Crystal  Symmetry  System  Method  Remark  Result  experimental value
Au3Cu7  No. 12  -1.2% uniaxial strain along [100]  r2SCAN  -  unit-cell edge length a 13.43 Å; length of lattice vector b 3.800 Å; c 5.328 Å; calculated density 12.92 g cm⁻³; avg. NN distance rNN 2.587 Å; distance from gold to the closest atom in its first coordination shell 2.574 Å  -
TaW7  No. 71  -  HSE06  -  DOS within ~0.2 eV of EF 0.279 states/eV per atom  -
Pb4CdTe5  No. 139  +2% biaxial strain in the (001) plane  GFN1-xTB (tight binding)  -  E_strain 17.76 meV per atom; mean in-plane normal stress in the tension-positive convention 4.434 GPa  -
Pd2In3Bi  No. 42  -  PET-OMat-S (machine-learned potential)  -  isotropic shear modulus μ (Hill approximation) 25.19 GPa; Young's modulus (Voigt–Reuss–Hill average) 67.78 GPa; VRH Poisson's ratio 0.345; longitudinal acoustic velocity (polycrystalline average) 3.337 km/s; aggregate shear-wave velocity VS 1.623 km/s; elastic Debye temperature θD 193.2 K  -
CuHg2AlSe4  Cm  -1% uniaxial strain along [001]  r2SCAN  -  E_strain 0.392 meV per atom; longitudinal stress in uniaxial tension (+) or compression (−) -0.450 GPa  -
Re3Ru  No. 44  -2.4% uniaxial strain along [001]  r2SCAN  -  unit-cell edge length a 2.764 Å; length of lattice vector b 8.835 Å; c 4.667 Å; calculated density 19.22 g cm⁻³; avg. NN distance rNN 2.691 Å; distance from rhenium to the closest atom in its first coordination shell 2.690 Å  -
SrAu2GeO4  No. 23  -3% uniaxial strain along [010]  r2SCAN  -  calculated direct band gap 1.248 eV  -
Ca2YSe3  No. 164  on the lattice of Ca2YS3  TM  -  DOS within ~0.2 eV of EF 0.205 states/eV per atom  -
BaMgNH  No. 186  -  PET-MAD-S 1.6 (machine-learned potential)  -  stiffness matrix element C44 41.71 GPa; VRH Poisson's ratio 0.221; longitudinal acoustic velocity (polycrystalline average) 4.858 km/s; aggregate shear-wave velocity VS 2.909 km/s; elastic Debye temperature θD 367.8 K  -
Ta3CrW2C3  No. 156  on the lattice of Ta3NbW2C3  LDA  -  DOS within ~0.2 eV of EF 0.445 states/eV per atom  -
ordered Ta0.5Nb0.5Pd3  No. 187  -  r2SCAN  -  enthalpy of formation -0.43 eV per atom  -
PbSnO3 (lead metastannate)  No. 227  -  r2SCAN+rVV10  -  DOS within ~0.4 eV of EF 0.629 states/eV per atom  -
PtAg3Cu4  No. 25  +0.75% biaxial strain in the (010) plane  r2SCAN  -  unit-cell edge length a 3.878 Å; length of lattice vector b 3.934 Å; c 7.479 Å; calculated density 11.25 g cm⁻³; avg. NN distance rNN 2.649 Å; distance from platinum to the closest atom in its first coordination shell 2.628 Å  -
CdSnCl6  No. 149  -  PBEsol  doubtful  harmonic mean of the directional hole effective masses 1.292 m₀  -
Co4Pd3Ni2  No. 12  -  EAM (force field)  -  isotropic shear modulus μ (Hill approximation) 53.32 GPa; Young's modulus (Voigt–Reuss–Hill average) 144.8 GPa; VRH Poisson's ratio 0.358; longitudinal acoustic velocity (polycrystalline average) 4.926 km/s; aggregate shear-wave velocity VS 2.319 km/s; elastic Debye temperature θD 334.7 K  -
Zn5HgSe3Te3  P3m1  -  HSE06  doubtful: it includes the strain energy of another functional's geometry  enthalpy of formation -0.62 eV per atom  -
TaW4MoN6  No. 187  -  PET-MAD-S 1.6 (machine-learned potential)  -  min. optical phonon freq. at Γ (imag. as negative) 41.85 cm⁻¹  -
TiMoCo6  No. 187  -  r2SCAN  -  unit-cell edge length a 5.038 Å; c 4.055 Å; calculated density 9.265 g cm⁻³; avg. NN distance rNN 2.442 Å; distance from molybdenum to the closest atom in its first coordination shell 2.520 Å; maximum distance from Mo to its first-shell neighbors 2.525 Å  -
C2H4N2Te2  No. 14  -  GW (G0W0@HSE06)  -  calculated direct band gap 2.959 eV  -
ordered In1.5Ga0.5NAs  No. 25  -  PET-MAD-S 1.6 (machine-learned potential)  -  volume 20.1 Å^3/atom  -
CH3N3O2S  P-1  +2% uniaxial strain along [001]  HSE06+D3  -  unit-cell edge length a 5.711 Å; length of lattice vector b 5.874 Å; c 7.824 Å; calculated density 1.752 g cm⁻³; avg. NN distance rNN 1.210 Å; distance from carbon to the closest atom in its first coordination shell 1.088 Å  CH3N3O2S (P-1): a = 5.624, b = 5.95, c = 7.633 Å (single crystal, 120 K, single-crystal X-ray diffraction, on the paper's own axes)
ordered Ba0.5Sr0.5PbSe2  No. 10  -  optB88-vdW  -  CBM effective mass 0.23 m₀  -
Mg2AgAlS4  No. 39  -  HSE06  -  energy per atom referenced to the I-42m atomic arrangement 29.79 meV per atom  -
Mn3Ni  No. 139  -  MEAM (force field)  without LO-TO splitting  highest-frequency Γ mode without LO–TO splitting 233 cm⁻¹  -